Computed values

Task: estimate the a hybrid's calculation of manganese's light (HSE06 ΔSCF on r²SCAN+U's structure, scaled to measurement) result for ZnCl2 in P42/nmc.
Answer: Mn²⁺ photoluminescence (PL) energy 2.32 eV